wolframite-type indium niobate | revPBE | E_f: -2.07 eV per atom
CrB-type PrNi | HSEsol | lattice parameter a: 3.738 Å | lattice constant b: 10.427 Å | c lattice constant: 4.391 Å [measured: a = 3.831, b = 10.543, c = 4.369 Å (diffraction, on the paper's own axes)]
SrBi2O6 (space group P-31m) | vdW-DF3-opt2 | lattice parameter a: 5.617 Å | c lattice constant: 5.315 Å [measured: a = 5.541, c = 5.34 Å (diffraction)]
thallium vanadium sulfide (space group #217) | PBE+D3 | volume: 26.4 Å3/atom [measured: volume 26.41 Å³/atom (diffraction)]
thallium lead iodide (space group #63) | revPBE+D3 (remark: D3 may have made this false) | E_f: -0.65 eV per atom
H-phase Ti2AlN | vdW-DF3-opt2 | K_0: 161 GPa [measured: bulk modulus 169 GPa (powder, synchrotron X-ray diffraction in a diamond anvil cell to about 50 GPa)]
pentaniobium trisilicide (space group #140) | PBE0 | E_f: -0.85 eV per atom [measured: formation enthalpy -451.9 kJ/mol (tetragonal, 298 K)]
Bi3O4Cl (space group #15) | PBE+D3 | E_f: -1.31 eV per atom
otavite (cadmium carbonate) | DFT-r2SCAN | c lattice constant: 16.310 Å [measured: a = 4.923, c = 16.287 Å (calcite type)]
geikielite (magnesium metatitanate) (space group #148) | DFT-PBEsol (remark: of the electrons alone, at long wavelengths) | refractive index n: 2.18 | n_max − n_min: 0.293 [measured: refractive index 2.19 (geikielite (hexagonal), mean index)]
zircon gadolinium vanadate | BLYP | lattice parameter a: 7.342 Å | c lattice constant: 6.441 Å [measured: a = 7.18, c = 6.3 Å (ZrSiO4 type)]
zircon-type scandium orthophosphate | vdW-DF3-opt2 | lattice parameter a: 6.589 Å | c lattice constant: 5.811 Å [measured: a = 6.574, c = 5.791 Å (zircon)]
lithium trivanadate (space group #11) | BLYP | volume: 12.2 Å3/atom [measured: volume 11.48 Å³/atom (diffraction)]
RuGa2 intermetallic (space group #70) | MS2 | lattice parameter a: 4.718 Å | lattice constant b: 8.144 Å | c lattice constant: 8.664 Å [measured: a = 8.19, c = 8.712 Å (orthorhombic TiSi2 type, ceramic, powder XRD, on the paper's own axes)]
face-centered cubic metallic lead | MS2 | elastic stiffness c33: 58.6 GPa | elastic stiffness c44: 20.7 GPa | elastic stiffness c66: 20.7 GPa [measured: C44 14 GPa (fcc, single crystal)]
niobium mononitride (space group #225), on the r2SCAN structure | RPA | E_f: -1.05 eV per atom [measured: NbN (phase not stated): formation enthalpy -56.2 kcal/mol (298 K)]